compound; functional; remark; result; measured
orthorhombic MgGeN2(010)/antifluorite Na2Te(110) stack; r²SCAN+rVV10 with HSE06 band edges; -; "VBO (MgGeN2 relative to Na2Te) -1.30 eV; CBO (MgGeN2 relative to Na2Te) 0.146 eV"; -
cubic PtP2(110)/β-ZrMo2O8(001) stack; r²SCAN+rVV10 with HSE06 band edges; -; "VBO (PtP2 relative to ZrMo2O8) 3.06 eV; CBO (PtP2 relative to ZrMo2O8) 0.487 eV"; -
orthorhombic Cu2GeTe3(010) deposited on cubic PbSe(100); r²SCAN+rVV10 with HSE06 band edges; this method failed a lab check: a barrier's change between two metals on one substrate; ΦBp 0.342 eV; -
hexagonal LaGa2(10-11)/rhombohedral AgScO2(0001); r²SCAN+rVV10; this method failed a lab check: work of separation; interface separation energy 2.70 J m-2; -
anti-ThCr2Si2-type Gd2BiO2(001)/tetragonal BaSrTi2O6(110) [perovskite (100)]; r²SCAN+rVV10; this method failed a lab check: work of separation; interface separation energy 3.08 J m-2; -
monolayer MoSeS stacked on monolayer WSTe; r²SCAN+rVV10 with HSE06 band edges; unreliable, as it has next to no gap; CBO (MoSeS relative to WSTe) -1.14 eV; -
Pt(111)/AlF3(11−20); r²SCAN+rVV10 with HSE06 band edges; -; ΦBn 2.47 eV; -
L12 AlPt3; DFT (r2SCAN); -; E_form -0.72 eV per atom; AlPt3 (P4/mbm): formation enthalpy = -280 kJ/mol (quoted from the de Boer 1988 and Pretorius 1991 compilations)
cubic FeRh(100)/cubic TiN(100), lattice match 2; r²SCAN+rVV10; -; "interface separation energy 2.36 J m-2; shortest interatomic distance across the interface 2.18 Å; work function of FeRh minus that of TiN 1.50 eV"; -
monolayer LaOI stacked on monolayer BiOBr; r²SCAN+rVV10; -; "interlayer adhesion energy 10.2 meV/Å²; interface spacing 3.65 Å; interface dipole barrier 0.00198 eV"; -
orthorhombic Sr2Sn(101)/monoclinic HfO2(10-1); r²SCAN+rVV10; -; "interface separation energy 1.42 J m-2; shortest interatomic distance across the interface 2.29 Å; potential step due to the interface dipole -0.590 eV"; -
ZnSe/Al0.4375Ga0.5625As heterojunction on GaAs(110); HSE06+SOC; this method failed a lab check: barrier for electrons; CBO (Al0.4375Ga0.5625As relative to ZnSe) 0.381 eV; -